Task: estimate the PBEsol result for neutral gallium on the antimony site (site 1 of 3) in Al$_{2}$Ga$_{2}$AsSb$_{3}$ [Pm, #6] (32-atom cell, from the pure elements) (remark: doubtful).
Answer: formation energy 1.51 eV

Q: What does PBE give for a sheet of HfSSe?
A: The theoretical width of the largest electronic gap close to E$_{F}$ is 0.711 eV and the theoretical ε(lowest unoccupied) − ε(highest occupied) is 0.711 eV.

Task: estimate the LDA (VWN) result for a sheet of 1T-stannic sulfide (2 layers).
Answer: effective mass of electrons 0.38 mₑ

Task: estimate the PBE result for a neutral S-on-Sn antisite in Pb3SnS4 [P4/mmm] (32-atom cell, from the pure elements).
Answer: formation energy 2.96 eV

Q: What does PET-OMat-S (machine-learned potential) give for a neutral gold vacancy (next to 10 Au and 2 Sn) in ζ′-SnAu$_{5}$ (24-atom cell, Sn-rich)?
A: The formation energy is 0.16 eV.

Q: What does PBE give for Ga4Sb3Bi [Pmm2]?
A: The theoretical bandgap is 0.00 eV.

Task: estimate the PBE result for neutral magnesium on the zinc site in Sn$_{2}$ZnMgO$_{6}$ [R3, #146] (40-atom cell, from the pure elements).
Answer: formation energy -2.89 eV

Task: estimate the r2SCAN result for Pb substituting for Ga in a sheet of GaS (1 in 18).
Answer: theoretical width of the largest electronic gap close to E$_{F}$ 1.356 eV and theoretical ε(lowest unoccupied) − ε(highest occupied) 0.438 eV

Task: estimate the PET-OMAD-S (machine-learned potential) result for Zr2GaBi [Amm2] (remark: without LO-TO splitting).
Answer: highest phonon wavenumber at q = 0 (without LO–TO splitting) 210 cm-1

Task: estimate the r2SCAN result for a (10-11) slab of 3R-calcium disilicide [R-3m, #166] (12.9 Å film).
Answer: workfunction 4.03 eV

Q: What does LDA give for MoWTe$_{4}$ [Cm, #8]?
A: The m$_{h}$* (harmonic average over directions) is 1.520 mₑ.

Task: estimate the LDA result for a (110) slab of Zn$_{2}$NiMn [P4/mmm, #123] (5.6 Å film).
Answer: electronic DOS in a window of about ±0.2 eV centered on the Fermi energy 0.621 states/eV per atom, near-E$_{F}$ spin polarization -24.00 % and highest spin magnetic moment among all atomic sites 3.078 μ_B

Q: What does PBEsol give for a (11-20) slab of YLiS$_{2}$ [R-3m, #166] (3.9 Å film)?
A: The E$_{surf}$ is 0.78 J/m2.

Task: estimate the PBE result for carbon on the nitrogen site (next to 6 Al) in Al$_{3}$Sc$_{4}$N$_{7}$ [Immm, #71] (7.14% C) (remark: doubtful).
Answer: total spin moment per cell 0.146 μ_B and highest spin magnetic moment among all atomic sites 0.079 μ_B

Task: estimate the LDA result for Y$_{2}$AsPO$_{8}$ [I-4m2, #119].
Answer: effective mass of electrons 0.71 mₑ

Task: estimate the PBE+D3 result for a (0001) slab of Na3As-type trisodium antimonide (9.5 Å film).
Answer: E$_{vac}$ − E$_{CBM}$ 1.67 eV
As measured, Na3Sb (P63/mmc) has an electron affinity of 2.1 eV.

Task: estimate the WC result for Ga substituting for Cu in CuZnSe2 [R3m] (1 in 7) (remark: doubtful: it includes the strain energy of another functional's geometry).
Answer: substitutional energy -2.03 eV

Q: What does PBE give for the (11-20) surface of PbCdSTe [R3m] (8.5 Å film)?
A: The E$_{vac}$ − E$_{CBM}$ is 3.47 eV.

Task: estimate the r2SCAN result for a neutral nitrogen vacancy in molybdenum mononitride (MoN) [P6$_{3}$/mmc, #194] (32-atom cell).
Answer: mean outward relaxation of the nearest neighbours around the defect -0.013 Å and largest displacement of a host atom 0.059 Å

Q: What does MACE-MPA-0 (machine-learned potential) give for SnGe$_{2}$SiO$_{8}$ [Pm, #6] (remark: doubtful: the cell and its end members may not have kept one structure)?
A: The mixing energy relative to Ge$_{3}$SiO$_{8}$ and Sn$_{3}$SiO$_{8}$ in the P2/m structure is 27.39 meV per atom.

Task: estimate the rigid-ion Morse (force field) result for the (010) surface of Al2GeSiO7 [Cm] (7.8 Å film).
Answer: E$_{surf}$ 2.41 J/m2

Task: estimate the PBEsol result for the (001) surface of thenardite (Na2SO4) [Fddd] (12.3 Å film).
Answer: E$_{surf}$ 0.32 J/m2

Task: estimate the r2SCAN result for vacancy-ordered double perovskite cesium hexabromotellurate(IV) (remark: doubtful: it includes the strain energy of another functional's geometry).
Answer: formation energy from the elements -1.38 eV/atom

Task: estimate the MACE-MPA-0 (machine-learned potential) result for a (110) slab of thortveitite-type indium digermanate (10.5 Å film).
Answer: E$_{surf}$ 0.73 J/m2

Task: estimate the LDA result for a sheet of Ga$_{2}$TeSe [P3m1, #156] (1 layer).
Answer: theoretical bandgap 1.11 eV
Experiment gives GaTe0.5Se0.5 (alloy, monoclinic, C2/m) a band gap of 1.8 eV (nanostructure, photoluminescence).

Task: estimate the PBE result for a (11-20) slab of AlScY$_{2}$N$_{4}$ [R-3m, #166] (8.2 Å film).
Answer: valence band maximum below the vacuum level 3.01 eV

Task: estimate the PBE0@PBE result for the (11-20) surface of InAl2N3 [P3m1] (9.8 Å film).
Answer: theoretical bandgap 2.85 eV

Q: What does PBE+D3(BJ) give for GaInS$_{2}$ [R3m, #160]?
A: The volume is 23.7 Å^3/atom.

Q: What does PET-OMat-S (machine-learned potential) give for the (001) surface of ZrSi2 [Cmcm] (3.7 Å film)?
A: The E$_{surf}$ is 1.53 J/m2.

Task: estimate the r2SCAN result for a sheet of SnTiS$_{4}$.
Answer: valence band maximum below the vacuum level 6.74 eV

Task: estimate the PBEsol result for a neutral Mg-on-Zn antisite in Mg4ZnO5 [R-3m] (40-atom cell, from the pure elements).
Answer: formation energy -2.92 eV

Task: estimate the rev-vdW-DF2 result for a (010) slab of PdSeS [Pca2$_{1}$, #29] (11.7 Å film).
Answer: theoretical bandgap 0.00 eV
When bulk PdSeS (alloy, Pbca) is measured, the band gap is 0.65 eV.